Zr2CrZn in P4/mmm, Ti substituting for Cr, 1 in 8; r2SCAN+rVV10; D(E) averaged from about 0.4 eV below to about 0.4 eV above E$_{F}$ 0.807 states/eV per atom; spin polarization near the Fermi level -24.40 %; total spin magnetic moment of the cell 14.76 μB; maximum atom-resolved spin moment 2.720 μB
Nb$_{2}$S in C2/m, #12; OFR2; D(E) averaged from about 0.4 eV below to about 0.4 eV above E$_{F}$ 0.578 states/eV per atom
Heusler Co$_{2}$FeSi; optPBE-vdW; D(E) averaged from about 0.4 eV below to about 0.4 eV above E$_{F}$ 1.155 states/eV per atom; spin polarization near the Fermi level -67.37 %; maximum atom-resolved spin moment 2.746 μB [experimental value: ordered moment = 2.6 μB (L2_1 full Heusler, for Fe, 300 K, XMCD at L2)]
Ti$_{3}$Fe$_{2}$Al in P4/mmm, #123; vdW-DF-C09; D(E) averaged from about 0.4 eV below to about 0.4 eV above E$_{F}$ 0.851 states/eV per atom